compound  symmetry  experiment  theory  result
monoclinic Hf3BN(101) surface  P21/m  -  r²SCAN  surface energy 2.52 J/m²
chalcopyrite CuInTe2  -  volume = 29.33 Å³/atom (diffraction)  r²SCAN  volume 30.3 Å³ per atom
BeZnGaAlSbAsTe2  R3m  -  r²SCAN+rVV10  shear modulus 35 GPa; Young's modulus 88 GPa
Sr8Al12SnO24  Pm-3m  -  HSE06  calculated least direct gap 1.58 eV; calculated band gap with spin-orbit coupling 1.48 eV